formula, space group, system, theory, remark, result, experimental value
cubic BN (boron nitride), F4̄3m, (111)-plane biaxial strain: +0.5%, WC, -, electron effective mass 0.38 mₑ, -
AuGa2, Fm-3m, at 2.5 GPa, GGA-PBEsol, -, lattice parameter along the a axis 6.032 Å; density ρ 10.18 g/cc; ⟨dNN⟩ 2.612 Å; minimum first-shell distance around Au 2.612 Å; longest Au–X distance (X = first-shell neighbor) 2.612 Å; volumetric change -2.596 %, "AuGa2 (fluorite type, Fm-3m) at ambient pressure: a = 6.075 Å"
B2 HgLi, -, -, PET-OMAD-S (machine-learned potential), -, polycrystalline longitudinal elastic wave velocity vl 2.450 km/s; polycrystalline shear wave velocity 1.293 km/s; Debye temperature (elastic) 166.7 K, -
tetragonal C₂NbTa, P4/mmm, -, r²SCAN, -, ΔHf -0.7 eV/atom, -
AlBN2, R3m, -, LDA, -, computed smallest valence-to-conduction band gap at the same k-point 3.853 eV, -
cubic CsAu (cesium auride), Pm3̄m, pressure: 1.5 GPa, GGA-PBE, -, computed energy gap 0.8 eV, CsAu (Pm-3m) at ambient pressure: optical gap = 2.6 eV (optical absorption)
tetragonal Al₃InP₄, P4̄m2, -, GGA-PBEsol, without LO-TO splitting, highest phonon wavenumber at q = 0 (without LO–TO splitting) 450 cm-1, -
tetragonal LaPb₂Pd, P4/mmm, -, LDA, -, DOS within ~0.4 eV of EF 0.605 states/eV per atom; isotropic shear modulus μ (Hill approximation) 27.74 GPa; VRH Young's modulus 74.59 GPa; highest Γ-point phonon frequency of the simulation cell 153.7 cm-1; Poisson's ratio from the Hill-averaged bulk and shear moduli 0.345; polycrystalline longitudinal elastic wave velocity vl 3.225 km/s, -
tetragonal AgZr₂, I4/mmm, (001)-plane biaxial strain: +1.5%, AM05, -, DOS within ~0.2 eV of EF 0.578 states/eV per atom; average Fermi velocity 4.133 10⁵ m/s; strain energy per atom 2.081 meV per atom; average in-plane stress (tensile positive) 1.268 GPa, -
zinc-blende boron phosphide, F4̄3m, uniaxially strained by +2.4% along [001], PET-MAD-S 1.6+D3(BJ) (machine-learned potential), -, V/N 12 Å³ per atom, unstrained BP (F-43m): volume = 11.77 Å³/atom (diffraction)
antifluorite lithium telluride, -, uniaxially strained by -1.2% along [111], PET-OMAD-S+D3(BJ) (machine-learned potential), -, V/N 21 Å³ per atom, unstrained Li2Te (Fm-3m): volume = 22.93 Å³/atom (diffraction)
B2 HgMg, -, -, GGA-PBEsol, -, elastic constant C44 25.16 GPa; Poisson's ratio from the Hill-averaged bulk and shear moduli 0.382; polycrystalline longitudinal elastic wave velocity vl 2.862 km/s; polycrystalline shear wave velocity 1.250 km/s; Debye temperature (elastic) 154.0 K, -
tetragonal Ru₃Ti, I4/mmm, -, GGA-PBEsol, -, density ρ 10.55 g/cc; ⟨dNN⟩ 2.675 Å; lattice parameter along the a axis 3.782 Å; lattice parameter c 7.726 Å; avg. NN distance at the Ru site (12 neighbors) 2.694 Å, -
ZrTaC2, P4/mmm, -, r²SCAN, -, bulk resistivity at room temperature 20 μΩ cm, -
cubic strontium fluoride, -, pressure: 3 GPa, revPBE, -, computed smallest valence-to-conduction band gap at the same k-point 7.663 eV, -
tetragonal Si₂TaTi, P4/mmm, -, r²SCAN, -, "DOS within ~0.2 eV of EF 0.574 states/eV per atom; directionally averaged bare plasma frequency 6.301 eV; ab-plane unscreened plasma frequency 6.507 eV; intraband plasma frequency ωp (E ∥ c) 5.867 eV; bulk resistivity × MFP, directional mean 8.408 10⁻¹⁶ Ω m²; ab-plane ρ × λ 8.152 10⁻¹⁶ Ω m²", -
rhombohedral aluminum carbide, -, -, PET-OMat-S (machine-learned potential), -, V/N 12 Å³ per atom, volume = 11.42 Å³/atom (diffraction)
trigonal CaMg₂N₂ (calcium magnesium nitride), P3̄m1, -, HSE06@PBE, -, computed energy gap 3.3 eV, "band gap = 3.2 eV (trigonal P-3m1, powder, 300 K, diffuse reflectance)"
AlB2-type yttrium diboride, P6/mmm, "+2% [112̄0] uniaxial strain, lateral dimensions fixed", PW91, -, DOS within ~0.2 eV of EF 0.318 states/eV per atom; average Fermi velocity 6.018 10⁵ m/s, -
tetragonal NbTaW₂, P4/mmm, -, GGA-PBEsol, -, DOS within ~0.2 eV of EF 0.645 states/eV per atom; average Fermi velocity 7.066 10⁵ m/s; isotropic shear modulus μ (Hill approximation) 83.94 GPa; VRH Young's modulus 227.1 GPa; elastic constant C11 365.5 GPa; elastic constant C12 219.2 GPa, -
delta-tungsten mononitride, P6̄m2, -, LDA, -, DOS within ~0.2 eV of EF 0.478 states/eV per atom; average Fermi velocity 7.480 10⁵ m/s, -
tetragonal Al₂InN₃, I4̄m2, (001)-plane biaxial strain: -3%, GLLB-SC, -, computed smallest valence-to-conduction band gap at the same k-point 3.152 eV, -
tetragonal CNNb₂W₂, P4mm, -, GGA-PBEsol, -, lattice parameter along the a axis 3.121 Å; lattice parameter c 7.715 Å; density ρ 12.81 g/cc; ⟨dNN⟩ 2.153 Å, -
TiN (titanium nitride), -, pressure: 5 GPa, GGA-PBE, -, V/N 9 Å³ per atom, TiN (Fm-3m) at ambient pressure: volume = 9.49 Å³/atom (diffraction)
orthorhombic platinum silicide, -, -, GGA-PBEsol, -, compression modulus 197 GPa, -
hexagonal RuAl (ruthenium aluminide), P6̄m2, -, r²SCAN, -, ab-plane ρ × λ 12.04 10⁻¹⁶ Ω m²; (ρλ)_c 4.848 10⁻¹⁶ Ω m², -
InAlN2, R-3m, -, PBEsol on HSE06 bands+SOC, -, "hole mobility within the (001) plane at 300 K 52.16 cm²/(V s); hole drift mobility μp (∥ c, T = 300 K) 118.9 cm²/(V s); mean μp within the strained plane at T = 300 K 52.16 cm²/(V s); hole mobility perpendicular to the strained plane at 300 K 118.9 cm²/(V s)", -
face-centered tetragonal indium, -, (110)-plane biaxial strain: +0.5%, GGA-PBEsol, -, V/N 26 Å³ per atom, unstrained In (I4/mmm): volume = 26.14 Å³/atom (diffraction)
half-Heusler AsCdLi, -, -, PET-OMAD-S (machine-learned potential), -, isotropic shear modulus μ (Hill approximation) 28.17 GPa; VRH Young's modulus 70.71 GPa; elastic constant C11 79.09 GPa; elastic constant C12 32.71 GPa; elastic constant C44 32.08 GPa; highest Γ-point phonon frequency of the simulation cell 295.4 cm-1, -
rhombohedral CdGeN₂ (cadmium germanium nitride), R3̄m, -, GLLB-SC, -, electron effective mass 0.12 mₑ, -
RbLuS2, R-3m, -, r²SCAN, -, hole effective mass mh* harmonically averaged over directions 0.534 mₑ, -
tetragonal Al₄CuTi, I4/mmm, -, GGA-PBEsol, -, minimum optical phonon frequency ω_min at the Γ point (imaginary modes negative) 24.21 cm-1, -